Calculated properties

| compound | space group | system | method | remark | net magnetic moment μ [μB per atom] | experiment |
|---|---|---|---|---|---|---|
| SrVF$_{6}$ | R$\bar{3}$m, No. 166 | ferromagnetic (10$\bar{1}$0) sheets with alternating magnetization | DFT-PBEsol | - | 0.0 | - |
| SrNiO2 | P4/mmm | - | DFT (LDA) | - | 0.1 | - |
| Mn$_{6}$CN$_{2}$ | P$\bar{3}$1m, No. 162 | under an applied pressure of 10 GPa | mBEEF | - | 1.6 | - |
| lithium chromium oxide | C2/m, No. 12 | +1.5% (001) biaxial strain | DFT-PBEsol | - | 0.0 | - |
| V$_{4}$SeTe$_{7}$ | P3m1, No. 156 | lattice parameters set to Mo$_{4}$SeTe$_{7}$ values | r²SCAN+rVV10 | - | 0.3 | - |
| Ni$_{3}$Pt$_{4}$Cu | P4/mmm, No. 123 | - | vdW-DF-cx | - | 0.4 | - |
| Ni$_{3}$In$_{2}$ | P$\bar{3}$m1, No. 164 | lattice parameters set to Au$_{3}$In$_{2}$ values | PBEsol+SOC | - | 0.1 | - |
| MnPtSe$_{3}$S | Pm, No. 6 | up-up-down spin configuration | r²SCAN+rVV10 | - | 0.2 | - |
| manganese(II) telluride | P4$_{2}$/mnm, No. 136 | - | DFT-r2SCAN | not the ground state | 2.5 | - |
| NaCl-type neptunium nitride | - | - | OFR2 | - | 1.4 | saturation moment per atom 0.7 μB (NaCl type) |
| GdCdAsO | P4/nmm, No. 129 | - | v2-sregTM | - | 1.7 | - |
| BaLuCuCoO$_{5}$ | P4mm, No. 99 | - | DFT-HSE06 | doubtful: the run may have ended in a false, metastable or unconverged electronic or spin state | 0.4 | - |
| PdCo$_{2}$RhO$_{6}$ | R3, No. 146 | R3 atomic arrangement with 100% mixed pairs | DFT-PBEsol | - | 0.1 | - |
| CoPt$_{3}$ | C2/m, No. 12 | uudd state | DFT-PBEsol | - | 0.0 | Co0.25Pt0.75 (Pm-3m): saturation moment per atom 0.7 μB |
| Y$_{6}$FeBi$_{2}$ | P$\bar{6}$2m, No. 189 | - | optB86b-vdW+U+SOC | - | 0.1 | - |
| W$_{3}$VCrN$_{5}$ | R3m, No. 160 | - | DFT-HSE06 | not the ground state | 0.5 | - |
| FeCo$_{2}$Ni | P4/mmm, No. 123 | - | DFT-r2SCAN | - | 1.8 | - |
| MnCo$_{3}$Ga$_{4}$ | P4/mmm, No. 123 | - | rMS-RPBEl | - | 0.3 | - |
| Mn2CuIn | F-43m | - | LDA (VWN) | - | 0.1 | - |
| CrVTiN$_{3}$ | P3m1, No. 156 | - | SOGGA11 | not the ground state | 0.4 | - |
| FeMnPt$_{3}$Ni | P4mm, No. 99 | under an applied pressure of 6 GPa | DFT (LDA) | not the ground state | 0.9 | - |
| Ni$_{3}$Cu$_{2}$ | R$\bar{3}$m, No. 166 | - | AM05 | - | 0.3 | - |
| MnSn$_{6}$ | Cmcm, No. 63 | - | optB86b-vdW | - | 0.5 | - |
| MnAlSn | P4/nmm, No. 129 | +−+− spin arrangement | GAM | - | 0.0 | - |
| La$_{6}$Cr$_{6}$P$_{17}$ | Fmm2, No. 42 | - | DFT-PBE | - | 0.0 | - |
| Cu$_{2}$ZnVS$_{4}$ | I$\bar{4}$, No. 82 | lattice parameters set to Cu$_{2}$ZnSnS$_{4}$ values | DFT-HSE06 | - | 0.1 | - |
| HfTaV$_{2}$O$_{6}$ | R3, No. 146 | lattice parameters set to TiTaV$_{2}$O$_{6}$ values | WC | - | 0.4 | - |
| Yb$_{2}$NiPdSb$_{2}$ | P$\bar{4}$m2, No. 115 | lattice parameters set to Yb$_{2}$PdPtSb$_{2}$ values | mBEEF | 4f moments left out | 0.0 | - |
| GaAl3Mn3YO12 | R-3, no. 148 | 120° spin configuration | AM05 | - | 0.0 | - |
| Co4Al3Ge | Pmmm | - | DFT-PBEsol | - | 0.2 | - |
| Mg$_{2}$CrN$_{3}$ | C2/c, No. 15 | lattice parameters set to Mg$_{2}$WN$_{3}$ values | DFT-PBEsol | - | 0.2 | - |
| Co$_{3}$PO$_{8}$ | R$\bar{3}$m, No. 166 | under an applied pressure of 20 GPa | DFT (LDA) | - | 0.2 | - |